Computed values

α-WP<sub>2</sub> (+1% biaxial (010) strain at constant perpendicular cell length) was studied in DFT-PBE, where its density of states N(E) averaged over approximately E<sub>F</sub> ± 0.2 eV equals 0.280 states/eV per atom.

trigonal CuZnO<sub>2</sub> (No. 156) was studied in DFT-PBE, where its density of states N(E) averaged over approximately E<sub>F</sub> ± 0.2 eV equals 0.709 states/eV per atom and its average v<sub>F</sub> equals 2.027 10⁵ m/s.

NiAs-type NiTe (No. 194) was studied in DFT-PBE, where its density of states N(E) averaged over approximately E<sub>F</sub> ± 0.2 eV equals 0.595 states/eV per atom and its average v<sub>F</sub> equals 4.914 10⁵ m/s.

monoclinic TiNbGe<sub>2</sub>Si<sub>2</sub> (No. 5) ([100]–[010] shear strain: +2.25%) was studied in DFT-PBE, where its density of states N(E) averaged over approximately E<sub>F</sub> ± 0.2 eV equals 0.295 states/eV per atom, its elastic strain energy equals 2.406 meV per atom and its shear stress component equals 2.267 GPa.

hexagonal Ba<sub>3</sub>C (No. 193) was studied in PBE+D3(BJ), where its density of states N(E) averaged over approximately E<sub>F</sub> ± 0.2 eV equals 0.899 states/eV per atom.

monoclinic RuRh (No. 5) (under 4 GPa pressure) was studied in LAK, where its density of states N(E) averaged over approximately E<sub>F</sub> ± 0.2 eV equals 0.907 states/eV per atom.

Within AM05, orthorhombic NbCSi (No. 43) (under 1.5 GPa pressure) is found to have a density of states N(E) averaged over approximately E<sub>F</sub> ± 0.2 eV of 0.439 states/eV per atom.

Within PBEsol+D3, orthorhombic LiCaAlP<sub>2</sub> (No. 47) (-0.75% equibiaxial strain in (001)) is found to have a density of states N(E) averaged over approximately E<sub>F</sub> ± 0.2 eV of 0.505 states/eV per atom.

Within DFT-r2SCAN, a sheet of TaSnSe4 is found to have a density of states N(E) averaged over approximately E<sub>F</sub> ± 0.2 eV of 0.404 states/eV per atom.

Within DFT-r2SCAN, hcp Tc (P63/mmc) is found to have a density of states N(E) averaged over approximately E<sub>F</sub> ± 0.2 eV of 0.939 states/eV per atom and an average v<sub>F</sub> of 5.249 10⁵ m/s.

SnC3 (Imm2) was studied in r²SCAN+rVV10, where its density of states N(E) averaged over approximately E<sub>F</sub> ± 0.2 eV equals 0.205 states/eV per atom.

hexagonal WReS<sub>4</sub> (No. 187) (in the unit cell of WReSe<sub>4</sub>) was studied in DFT (LDA), where its density of states N(E) averaged over approximately E<sub>F</sub> ± 0.2 eV equals 0.445 states/eV per atom.

Within SCAN, ThCr2Si2-type BaRu<sub>2</sub>As<sub>2</sub> (No. 139) (-2.25% equibiaxial strain in (001)) is found to have a density of states N(E) averaged over approximately E<sub>F</sub> ± 0.2 eV of 0.382 states/eV per atom, an elastic strain energy of 12.78 meV per atom and a direction-averaged in-plane stress σ<sub>ip</sub> (positive for tension) of -4.030 GPa.

Within DFT-PBEsol, orthorhombic GeV<sub>4</sub>C<sub>4</sub>Sn (No. 44) is found to have a density of states N(E) averaged over approximately E<sub>F</sub> ± 0.2 eV of 0.692 states/eV per atom, a spin polarization near the Fermi level of 14.93 % and a largest single-site spin moment (m<sub>max</sub>) of 1.287 Bohr magnetons.

trigonal B<sub>2</sub>NSb (No. 164) was studied in DFT-r2SCAN, where its density of states N(E) averaged over approximately E<sub>F</sub> ± 0.2 eV equals 0.253 states/eV per atom and its average v<sub>F</sub> equals 10.92 10⁵ m/s.

Within r²SCAN+rVV10, hexagonal ZrMoN<sub>2</sub> (No. 187) (+1.5% biaxial (0001) strain at constant perpendicular cell length) is found to have a density of states N(E) averaged over approximately E<sub>F</sub> ± 0.2 eV of 0.216 states/eV per atom.

PbSi4C2Ge3 (R3m) was studied in rev-vdW-DF2, where its density of states N(E) averaged over approximately E<sub>F</sub> ± 0.2 eV equals 0.242 states/eV per atom.

tetragonal ordered Mg<sub>0.5</sub>Zn<sub>0.5</sub>Cu<sub>3</sub> (No. 123) (+1.6% biaxial (110) strain at constant perpendicular cell length) was studied in r²SCAN+D4, where its density of states N(E) averaged over approximately E<sub>F</sub> ± 0.2 eV equals 0.288 states/eV per atom.

orthorhombic Ag<sub>5</sub>CuSn<sub>2</sub> (No. 25) ([010]–[100] shear strain: +2.25%) was studied in PBE+D3, where its density of states N(E) averaged over approximately E<sub>F</sub> ± 0.2 eV equals 0.286 states/eV per atom.

Within DFT-r2SCAN, TiWS3Te (P3m1) is found to have a density of states N(E) averaged over approximately E<sub>F</sub> ± 0.2 eV of 0.416 states/eV per atom, a spin polarization near the Fermi level of 59.80 % and a largest single-site spin moment (m<sub>max</sub>) of 0.525 Bohr magnetons.

Within DFT-PBEsol, monoclinic Zn<sub>2</sub>Si<sub>2</sub>S<sub>3</sub>Te<sub>3</sub> (No. 12) is found to have a density of states N(E) averaged over approximately E<sub>F</sub> ± 0.2 eV of 0.270 states/eV per atom.

Within DFT (LDA), MnPd2Sb (Fm-3m) (on the lattice of MnCo2Sb) is found to have a density of states N(E) averaged over approximately E<sub>F</sub> ± 0.2 eV of 0.485 states/eV per atom, an average v<sub>F</sub> of 5.378 10⁵ m/s, a spin polarization near the Fermi level of -17.74 % and a largest single-site spin moment (m<sub>max</sub>) of 3.388 Bohr magnetons.

Within DFT-r2SCAN, CaPd2As2 (I4/mmm) (-1.5% biaxial strain in the (001) plane) is found to have a density of states N(E) averaged over approximately E<sub>F</sub> ± 0.2 eV of 0.382 states/eV per atom, an elastic strain energy of 3.359 meV per atom and a direction-averaged in-plane stress σ<sub>ip</sub> (positive for tension) of -1.850 GPa.

CdI2-type PdTe<sub>2</sub> was studied in rev-vdW-DF2, where its density of states N(E) averaged over approximately E<sub>F</sub> ± 0.2 eV equals 0.498 states/eV per atom, its average v<sub>F</sub> equals 6.496 10⁵ m/s, its ħω_p (directional average) equals 5.567 eV, its free-carrier plasma energy in the ab plane equals 5.769 eV, its intraband plasma energy for polarisation parallel to the c axis equals 5.139 eV and its product of resistivity and electron mean free path, averaged over directions equals 13.17 10⁻¹⁶ Ω m². In experiments on it, the plasma energy is 4.5 eV (in the basal plane, 10 K, infrared reflectivity) and the plasma energy is 4.5 eV (roughly, in the basal plane, at a low temperature, from the optical conductivity's spectral weight, on a single crystal).